First-principles data

With DFT-PBEsol, we obtain for Mg4Hg3O7 (space group I4/mmm) a softest optical mode frequency at q = 0 (negative if unstable) of 21.14 cm^-1. Calculations on sphalerite (zinc sulphide) (-3% uniaxial strain along [001]) with PBEsol+D3(BJ) yield a V/N of 18.6 A^3/atom. When unstrained ZnS (F-43m) is measured, the volume is 20.51 Å³/atom (diffraction). Calculations on Pt4Cu3 (space group R3) with SevenNet-0 (machine-learned potential) yield a C44 of 33.22 GPa, a Voigt-Reuss-Hill Poisson ratio ν_VRH of 0.402, a longitudinal acoustic velocity (polycrystalline average) of 3.802 km s⁻¹, a polycrystalline shear wave velocity of 1.541 km s⁻¹ and a Debye temperature from elastic constants of 214.8 K. Calculations on AcCuF6 (space group C2/m) (at 10 GPa) with HISS yield a calculated electronic band gap of 5.00 eV. Calculations on FeIr3 (space group Fmmm) with mBEEF yield a magnetic moment of 0.85 μ_B/atom. With DFT-PBEsol, we obtain for Cu8Al (space group I4/mmm) a V/N of 11.6 A^3/atom. Calculations on BeCu2SnSe2S2 (space group C2) with DFT-r2SCAN yield a hole eff. mass (directional harmonic avg.) of 0.350 m0, a maximum zone-centre vibrational frequency of the computational cell of 489.1 cm^-1 and an enthalpy of mixing ΔH_mix from the I-4 end members BeCu2SnSe4 and BeCu2SnS4 of 7.712 meV atom⁻¹. Calculations on Mg3CdTe3S (space group R3m) with DFT-PBEsol yield a longitudinal acoustic velocity (polycrystalline average) of 3.793 km s⁻¹, a polycrystalline shear wave velocity of 1.798 km s⁻¹ and a Debye temperature from elastic constants of 192.6 K. Calculations on CuAl3P2Se2 (space group P-4m2) (+1% biaxial strain in the (001) plane) with DFT-PBEsol (remark: doubtful) yield an ε(0) of 10.4. With SevenNet-0 (machine-learned potential), we obtain for Zn3CoN (space group P4/mmm) a Voigt–Reuss–Hill shear modulus of 20.80 GPa, a Hill-averaged Young's modulus of 59.04 GPa, a C11 of 165.6 GPa, a C12 of 70.33 GPa, a C13 of 102.6 GPa and a C33 of 250.2 GPa. Calculations on wurtzite ZnO (space group P63mc) (-1.2% biaxial strain in the (10-10) plane) with DFT-PBEsol (remark: without LO-TO splitting) yield a highest optical phonon frequency at Γ of 535 cm^-1. Measurements on unstrained ZnO (P63mc) find a highest zone-centre phonon of 551.7 cm⁻¹ (single crystal, 10 K, inelastic neutron scattering). With rVV10, we obtain for Hf3S5Se (space group Cm) (remark: doubtful) a me* of 0.60 m0.